DFT results

With rVV10, we obtain for C15H7Cl2N4O2 (P21/c, monoclinic) (at a pressure of 2 GPa) (remark: doubtful: the gap is so narrow that the bands may be inverted) a hole mass (harmonic mean over directions) of 0.725 m_e.

With HSE06+BSE, we obtain for HfCaSiGeO7 (P1, triclinic) a binding energy of the lowest direct exciton of 0.687 eV, an energy of the lowest bright exciton of 5.755 eV and a refractive index at 589 nm with excitons of 1.860.

Calculations on TiSn4Se8Te2 (P3m1, trigonal) with LDA yield a density of states within about 0.4 eV of the Fermi level of 0.349 states/eV per atom.

With PBEsol, we obtain for Cr7Ge (Pm-3) (+2% biaxial strain in the (111) plane, other dimensions held) a density of states within about 0.2 eV of the Fermi level of 0.957 states/eV per atom, an energy relative to the unstrained cell of 15.70 meV/atom and a mean in-plane stress, positive in tension of 10.49 GPa.

Calculations on Al4CuRh3 (Pmmm, orthorhombic) with vdW-DF-cx (remark: doubtful: it includes the strain energy of another functional's geometry) yield an energy of formation of -0.84 eV/atom.

Calculations on C16H10ZnN4O2 (P-1, triclinic) (+2.4% axial strain in the [100] direction) with LDA (remark: doubtful) yield a mean electron mass of 4.18 m_e.

Calculations on Ga4InP3Sb2 (Imm2, orthorhombic) (+1.6% [001] uniaxial strain, lateral dimensions fixed) with PBEsol0 yield a calculated smallest direct gap of 1.229 eV.

With HSE06, we obtain for PbCoGdSi2 (Aem2, orthorhombic) a net moment of 1.38 μB/atom.

Calculations on OsNaCsO4 (I-4, tetragonal) with HSE06 yield a mean electron mass of 4.38 m_e.

With PET-MAD-S 1.6 (machine-learned potential), we obtain for RhTa (Pnma, orthorhombic) an energy of formation of -0.43 eV/atom.

Calculations on AlBi2S4Cl (C2/m, monoclinic) with PBEsol yield a mean electron mass of 0.35 m_e.

Calculations on Hf2N2Se (P-3m1, trigonal) with SevenNet-0+D3(BJ) (machine-learned potential) yield an energy relative to the P63/mmc structure of 1.17 meV/atom.

Calculations on GaZnMg (P63/mmc, hexagonal) with HSE06 (remark: without LO-TO splitting) yield a top optical phonon of 263 cm-1.

With PET-OMat-S (machine-learned potential), we obtain for NiAgSn8 (C222) (remark: without LO-TO splitting) a top optical phonon of 167 cm-1.

Calculations on Ni2HfAs2 (I4/mmm, tetragonal) with PET-OMat-S (machine-learned potential) yield an energy of formation of -0.42 eV/atom.

Calculations on Y5N3O3 (Pmm2, orthorhombic) with LAK (remark: doubtful: it includes the strain energy of another functional's geometry) yield an energy of formation of -2.45 eV/atom.

Calculations on Ga2ScB2N5 (R3m) (on the lattice of Ga2AlB2N5) with r2SCAN yield a mean distance to the nearest neighbour of 1.688 Å and a mean distance from the Sc site to its 4 nearest neighbours of 1.967 Å.

Calculations on CoRu3Sc2 (R-3m, rhombohedral) (-1% axial strain in the [0001] direction) with PBEsol yield a mean transverse strain of 0.274 %.

With PBEsol, we obtain for HgAg2GeSeTe3 (Ama2, orthorhombic) an energy of formation of -0.08 eV/atom.

With r2SCAN, we obtain for GaIn5P2As4 (P4mm, tetragonal) an energy of formation of -0.09 eV/atom.

Calculations on TaHf5GeC3 (P3m1, trigonal) with r2SCAN yield a density of states within about 0.2 eV of the Fermi level of 0.442 states/eV per atom.

Calculations on Ni6GaSi (P4/mmm, tetragonal) with vdW-DF-cx yield a net moment of 0.06 μB/atom.

Calculations on InGaSSe (P63mc) with MACE-MPA-0+D3(BJ) (machine-learned potential) yield a volume of 26.1 Å³/atom.

Calculations on CdPtVLi (F-43m, cubic) with PBEsol yield a shear modulus (Hill average) of 49.27 GPa, a Young's modulus (Hill average) of 132.6 GPa, an elastic constant C11 of 178.0 GPa, an elastic constant C12 of 125.5 GPa and an elastic constant C44 of 75.04 GPa.

Calculations on cadmium orthogermanate (Pbam, orthorhombic) with SevenNet-l3i5 (machine-learned potential) (remark: without LO-TO splitting) yield a top optical phonon of 599 cm-1.

Calculations on Ga8P4As3Sb (P3m1) with r2SCAN yield a density of 4.819 g/cm³, a mean distance to the nearest neighbour of 2.402 Å, a lattice constant a of 3.955 Å, a lattice constant c of 26.15 Å and a mean distance from the Ga site to its 4 nearest neighbours of 2.434 Å.

When unstrained InSb (F-43m) is measured, the volume is 33.85 Å³/atom (diffraction). Calculations on zinc-blende indium antimonide (F-43m, cubic) ((110) biaxial strain, ε = -0.8%) with HSE06 yield a volume of 34.6 Å³/atom.

In the lab, CaWO4 (I41/a) shows a volume of 13.04 Å³/atom (298 K, diffraction). With PET-MAD-S 1.6 (machine-learned potential), we obtain for scheelite-type calcium tungstate a volume of 13.0 Å³/atom.

Calculations on CoPd2PtGe8 (C2) with HSE06 yield a density of states within about 0.4 eV of the Fermi level of 0.256 states/eV per atom.

With HSE06, we obtain for Zn5SrSe6 (C2/m, monoclinic) a volume of 21.7 Å³/atom.

With vdW-DF-C09, we obtain for In2Ir2Ca (I4/mmm, tetragonal) (+1% axial strain in the [001] direction) a volume of 21.6 Å³/atom.

Calculations on Co2Sn3Pb (Fmm2) (on the lattice of Rh2Sn3Pb) with PET-OMat-S (machine-learned potential) yield a bulk modulus of 53 GPa.